Simulation summary

Formula	Space group	Method	Remark	Highest-frequency Γ mode without LO–TO splitting [1/cm]	experimental value
rock-salt MnO	-	optB86b-vdW	without LO-TO splitting	278	highest zone-centre phonon 292 cm⁻¹ (antiferromagnetic, rhombohedrally distorted rocksalt, single crystal, 5 K, far-infrared reflectivity)
1T-ZrSe2	-	BLYP	it relaxed far from the starting structure; without LO-TO splitting	232	-
KV4O10	Cmcm	r²SCAN+D4	without LO-TO splitting	1082	-
Cu2CoSnS4	I-42m, tetragonal	PBE	without LO-TO splitting	314	-
ZrS3	P2_1/m, monoclinic	HSEsol	without LO-TO splitting	557	highest zone-centre phonon 530 cm⁻¹ (ZrSe3 type, Ag mode, S-S pair stretch, Raman)
molybdite (MoO3)	-	PBE	it relaxed far from the starting structure; without LO-TO splitting	1024	highest zone-centre phonon 992 cm⁻¹ (alpha, orthorhombic layered, 300 K, micro-Raman)
scheelite SrWO4	-	r²SCANh	without LO-TO splitting	951	highest zone-centre phonon 921 cm⁻¹ (room-temperature Raman scattering)
chalcopyrite AgGaS2	I-42d	revPBE+D3	without LO-TO splitting	369	highest zone-centre phonon 368.3 cm⁻¹ (E(TO) mode)
alpha-Li2IrO3	-	BLYP	without LO-TO splitting	629	highest zone-centre phonon 640 cm⁻¹ (powder, micro-Raman)
delafossite CuGaO2	R-3m	PET-MAD, harmonic, on a structure that the potential relaxed and DFT didn't	without LO-TO splitting	715	highest zone-centre phonon 729 cm⁻¹ (rhombohedral delafossite, Raman spectroscopy)
ZnCo2O4	Fd-3m, cubic	PBE+U	without LO-TO splitting	683	ZnCo2O4 (Fd-3m): highest zone-centre phonon 717.8 cm⁻¹ (film, resonance Raman)
LiI	Fm-3m, cubic	PET-OMat, harmonic, on a structure that the potential relaxed and DFT didn't	without LO-TO splitting	121	LiI (Fm-3m): highest zone-centre phonon 144 cm⁻¹ (film, far-infrared transmission)
kyawthuite (BiSbO4)	-	r²SCANh	without LO-TO splitting	800	highest zone-centre phonon 783 cm⁻¹ (powder, Raman)
InN	-	PBE0	without LO-TO splitting	592	InN (F-43m): highest zone-centre phonon 457 cm⁻¹ (film, Raman scattering)
pyrochlore La2Hf2O7	-	SCAN	without LO-TO splitting	769	highest zone-centre phonon 755 cm⁻¹ (pyrochlore, powder, highest Raman-active mode, F2g, Raman spectroscopy)
cubic CrN	-	SCAN	without LO-TO splitting	418	CrN (Fm-3m): highest zone-centre phonon 403 cm⁻¹ (film, 300 K, far-infrared ellipsometry)
Cr2O3	R-3c	PBE+D3	without LO-TO splitting	635	-
spinel LiTi2O4	-	r²SCAN+U	without LO-TO splitting	637	LiTi2O4 (Fd-3m): highest zone-centre phonon 625.4 cm⁻¹ (film, 294 K, polarised Raman scattering)
1T-PtS2	P-3m1	PET-MAD, harmonic, on a structure that the potential relaxed and DFT didn't	without LO-TO splitting	339	PtS2 (P-3m1): highest zone-centre phonon 343 cm⁻¹ (film, Raman)
cubic SnTe	-	r²SCAN+rVV10, harmonic	negative for an imaginary frequency, though its stability isn't settled; without LO-TO splitting	-30	zone-centre TO phonon 25.8 cm⁻¹ (rock salt, 4 K)
InAs	-	r2SCAN	without LO-TO splitting	210	highest zone-centre phonon 218.7 cm⁻¹ (zinc blende, 300 K, micro-Raman backscattering)
rock-salt EuS	-	r²SCANh	without LO-TO splitting	179	zone-centre TO phonon 186.5 cm⁻¹ (cubic, 2 K, IR measurement)
YbPO4	I41/amd	r²SCAN+rVV10	without LO-TO splitting	1068	highest zone-centre phonon 1065 cm⁻¹ (295 K, micro-Raman)
scheelite LiYF4	-	PBE0	without LO-TO splitting	450	highest zone-centre phonon 447 cm⁻¹ (Raman)